Computed values

r2SCAN run on Nb4Ge3 (space group I4/mcm) finished: magnetic moment = 0.00 μB per atom
r2SCANh run on Ga2SrO3S (space group P-31c) finished: theoretical least direct gap = 4.61 eV, theoretical band gap with spin-orbit coupling = 4.30 eV, density = 4.50 g/cm³, energy above competing phases = 13 meV/atom
r2SCAN+rVV10 run on RhSiSe3Cl (space group Cm) finished: formation energy = -0.71 eV per atom
r2SCAN run on SrNiPd4 (space group P-6m2) (remark: the magnetic order is undecided) finished: largest atomic moment = 1.01 μB, magnetisation = 0.00 T, size of the spin polarisation at Fermi level = 0.00 %, lead of parallel spins over the best other order = -1 meV per magnetic atom
r2SCAN run on Fe3La2O7 (space group P21) finished: magnetic moment = 0.00 μB per atom
r2SCAN run on Ir3Ru (space group Pm-3m) finished: magnetic moment = 0.00 μB per atom
r2SCAN run on Co2WNb (space group Pbcm) (remark: the magnetic order is undecided) finished: magnetic moment = 0.92 μB per atom
r2SCAN run on GaBa2Se3 (space group C2) finished: formation energy = -1.69 eV per atom
PBEsol run on AuPd2Ni (space group P4/mmm) finished: magnetic moment = 0.24 μB per atom
r2SCAN run on VCrGaN (space group Pmma) finished: density = 6.59 g/cm³, energy above competing phases = 65 meV/atom, cohesive energy = 4.62 eV/atom, states at Fermi level = 0.44 per eV per atom
r2SCAN run on Ni8CoSi2 (space group Immm) finished: shear modulus = 82 GPa, Young's modulus = 218 GPa
PBEsol run on Ru3CoV2GeAs (space group Pmm2) finished: largest atomic moment = 1.29 μB, magnetisation = 0.45 T, size of the spin polarisation at Fermi level = 87 %, lead of parallel spins over the best other order = 13 meV per magnetic atom
r2SCAN+rVV10 run on VBi2Te5 (space group R-3m) (remark: the magnetic order is undecided) finished: largest atomic moment = 1.98 μB, magnetisation = 0.07 T, size of the spin polarisation at Fermi level = 42 %, lead of parallel spins over the best other order = 0.0 meV per magnetic atom
r2SCAN run on Mn2PtAl (space group Pnma) finished: density = 9.55 g/cm³, energy above competing phases = -10 meV/atom, cohesive energy = 4.57 eV/atom, states at Fermi level = 0.41 per eV per atom
a photovoltaic cell's simulation (drift-diffusion, with HSE06's gap and AMSET on r2SCAN's bands) run on Al4Cu3LiTe8 (space group P-4), light: 520, lifetime: 1, gap: HSE06, bands: semilocal finished: cell efficiency under the laser at 520 nm = 59.3 %, open-circuit voltage under the laser at 520 nm = 1.75 V, short-circuit current per watt under the laser at 520 nm = 391 mA/W, fill factor under the laser at 520 nm = 87 %
r2SCAN+rVV10 run on C28H26O4N8S14 (001) (space group P-1) finished: ionization energy = 6.22 eV
r2SCAN run on Pt2Au2IrO5 (space group C2/m) finished: density = 12.89 g/cm³, energy above competing phases = 305 meV/atom, cohesive energy = 4.23 eV/atom, states at Fermi level = 0.18 per eV per atom
r2SCAN+rVV10 run on Cd2BiBr (space group I-42d), no spin finished: formation energy = -0.25 eV per atom
r2SCAN+rVV10 run on In2Se3 (space group R3m) finished: volume = 27.3 Å³ per atom; vs measured: volume 27.25 Å³/atom (diffraction)
r2SCAN+rVV10 run on BiLa3S3 (02-21) (space group R3c) finished: surface energy = 0.80 J/m²
r2SCAN run on Ti3BC (space group P21/m), no spin finished: formation energy = -0.77 eV per atom
r2SCAN+DMFT at 600 K with a fixed double counting, paramagnetic run on Mn2GeC (space group P63/mmc), double counting: fixed, bands: r2scan, kelvin: 600 finished: paramagnet's gap by DMFT = 0.0 eV, lasting local moment by DMFT = 1.31 μB, instantaneous local moment by DMFT = 2.29 μB
HSE06 run on Ti2CrO6 (space group P42/mnm) finished: formation energy = -2.72 eV per atom
r2SCAN run on VBN2 (space group R3m), (10-11) surface (remark: may be polar) finished: surface energy = 1.71 J/m²
r2SCAN run on AlZr3N5 (space group C2/m) finished: volume = 12.8 Å³ per atom
r2SCAN+rVV10 run on GeSiN2S (space group P-1) finished: volume = 15.1 Å³ per atom
r2SCAN run on Cr3FeO8 (space group Cmmm) finished: formation energy = -1.99 eV per atom
r2SCAN+U run on FeF3 (space group P42/mnm) finished: shear modulus = 21 GPa, Young's modulus = 54 GPa
PBEsol+DMFT at 600 K with a fixed double counting, paramagnetic run on AlMn4MgB4 (space group Pmmm), double counting: fixed, bands: pbesol, kelvin: 600 finished: paramagnet's gap by DMFT = 0.0 eV, mass enhancement by DMFT = 2.31, electronic heat capacity coefficient γ by DMFT, per formula unit = 65.2 mJ/(mol K²), paramagnet's largest lasting local moment along one axis by DMFT = 1.13 μB, largest instantaneous local moment along one axis by DMFT = 2.24 μB
r2SCAN run on stishovite (SiO2) (space group P42/mnm), (210) surface finished: surface energy = 1.68 J/m²; vs measured: SiO2 (phase not stated): mean surface energy 0.3 J/m²
r2SCAN run on Ni2La5 (space group C2/c), temperature: 1060, phases: melt finished: density of the melt at 1060 K, by ab initio dynamics = 6.27 g/cm³, mean diffusion coefficient of the melt's atoms at 1060 K, by ab initio dynamics = 1.8 10⁻⁵ cm²/s, density of states at the Fermi level of the melt at 1060 K, by ab initio dynamics = 1.15 per eV and atom
r2SCAN+U run on AlGaO3 (space group R-3), no spin finished: volume = 9.1 Å³ per atom